Crystal, Space group, Method, Result, measured
zircon GdVO4, -, r2SCAN, G 49 GPa; Young's modulus E 130 GPa, -
Cu3Mo2O9, Pnma, r2SCAN, max. atomic moment 0.68 Bohr magnetons; magnetization 0.00 T; energy gain of the FM state over the most stable alternative spin configuration -17 meV per magnetic atom, "ordered moment = 0.74 μB (for Cu, the largest of the copper sites' moments, at 1.6 K, by neutron diffraction, on a powder)"